{"formula": "tungsten molybdenum silicide (WMoSi4)", "sg": "P4/mmm, No. 123", "case": "neutral silicon vacancy (next to 1 Mo, 5 Si and 4 W), 24-atom cell, from the pure elements", "xc": "r2SCAN meta-GGA", "remark": "doubtful: it includes the strain energy of another functional's geometry", "defect formation enthalpy ΔH_f [eV]": 2.92}
{"formula": "cubic boron arsenide(110) surface", "sg": "F-43m, No. 216", "case": "20.4 Å film", "xc": "PBEsol+D3(BJ)", "valence band maximum below the vacuum level [eV]": 5.10}
{"formula": "In2PSb", "sg": "R3m, No. 160", "case": "silicon at the indium position (next to 3 P and 1 Sb), 1 in 14", "xc": "GGA-PBE", "unit-cell edge length a [Å]": 4.447, "lattice parameter c [Å]": 21.64, "doped-site bond distance d_avg, averaged over the 4 nearest neighbours [Å]": 2.457, "change in average atomic volume [%]": -1.272}
{"formula": "cadmium manganese telluride (Cd3MnTe4)", "sg": "Pmm2, No. 25", "xc": "DFT-LDA", "maximum local spin moment [Bohr magnetons]": 4.625}
{"formula": "CsCl-type ruthenium monosilicide(110) surface", "case": "12.5 Å film", "xc": "WC", "calculated E_gap [eV]": 0.00, "measured": "bulk RuSi (P213): band gap = 0.26 eV (electrical transport)"}
{"formula": "indium gallium sulfide (InGaS3)", "sg": "R32, No. 155", "case": "zinc at the gallium position, 1 in 6", "xc": "GGA-PBE", "remark": "doubtful: the moment doesn't fit the electron count, so bands are partly filled on this k-mesh", "net spin magnetic moment per cell [Bohr magnetons]": 0.761, "maximum local spin moment [Bohr magnetons]": 0.090}
{"formula": "Ga3PAs2(100) surface", "sg": "Imm2, No. 44", "case": "3.9 Å film", "xc": "GGA-PBEsol", "average nearest-neighbor distance ⟨d_NN⟩ [Å]": 2.336, "slab thickness d between the centres of the outermost atoms [Å]": 2.575, "shortest interatomic distance d_min [Å]": 2.287}
{"formula": "nickel disilicide(111) surface", "sg": "Fm-3m, No. 225", "case": "9.3 Å film", "xc": "DFT-LDA", "remark": "doubtful: it includes the strain energy of another functional's geometry", "surface formation energy [J m-2]": 1.33}
{"formula": "Ta6Mo", "sg": "C2/m", "case": "(001) surface, 21.7 Å film", "xc": "EAM (force field)", "surface formation energy [J m-2]": 2.43}
{"formula": "antiperovskite MgCNi3", "case": "boron at the carbon position, 1 in 8", "xc": "GGA-PBE", "remark": "doubtful: it includes the strain energy of another functional's geometry", "ΔE_sub [eV]": -0.57}
{"formula": "Cd8S4Te3Se", "sg": "P3m1, No. 156", "xc": "PET-OMAD-S (machine-learned potential)", "average volume per atom [Å^3/atom]": 28.5}
{"formula": "LiBiO3", "sg": "R-3c", "case": "(11-20) surface, 10.9 Å film", "xc": "GGA-PBE", "remark": "doubtful: the gap is so narrow that the bands may be crossed or inverted", "calculated E_g (direct) [eV]": 0.105, "measured": "bulk LiBiO3 (Pccn): band gap = 1.63 eV"}
{"formula": "Ga2NP", "sg": "P3m1, No. 156", "xc": "RPBE", "DOS within ~0.2 eV of E_F [states/eV per atom]": 0.075}
{"formula": "magnesium zinc oxide (MgZn3O4)", "sg": "P3m1, No. 156", "case": "(11-20)-oriented surface, 4.9 Å film", "xc": "HSE06@PBE", "calculated E_g (direct) [eV]": 3.586, "measured": "MgZn3O4 (alloy, P63mc): band gap = 3.83 eV (film, optical absorption)"}
{"formula": "indium aluminum arsenide (In3Al2As5)", "sg": "Cm, No. 8", "xc": "r2SCAN meta-GGA", "unit-cell edge length a [Å]": 13.88, "unit-cell parameter b [Å]": 4.189, "lattice parameter c [Å]": 10.28}
{"formula": "indium aluminum arsenide (In5AlAs6)", "sg": "P1, No. 1", "case": "silicon at the arsenic position (site 4 of 6), 1 in 12", "xc": "GGA-PBE", "calculated energy separation between the highest filled and lowest empty states [eV]": 0.000}